Computed values

Compound; Space group; System; lab value; Theory; Calculated energy band gap [eV]
LaY3Hf4O14; R-3m; -; -; PBE0; 5.94
ordered Cd0.25Zn0.375Hg0.375S0.25Te0.75; C2; -; -; PBEsol+D3; 0.32
(010) TiW3 surface; Immm; 6.6 Å thick; -; HSEsol; 0.00
Cu2ZnGeSe4; Fmm2; -; Cu2ZnGeSe4 (I-4): band gap = 1.38 eV (powder, diffuse reflectance); PBEsol+SOC; 0.00
InAl4P4Sb; Imm2; -; -; r2SCAN; 0.47
ordered Y3Ag2Al0.5Ga0.5; I4/mmm; -; -; HSE06; 0.00
Pb7S5Se2; P-1; -; -; HISS; 0.98
Ta4Cr; -; (100) film, about 7 Å thick ({210} on the underlying cubic axes), with V for the outermost Ta; -; HSE06; 0.00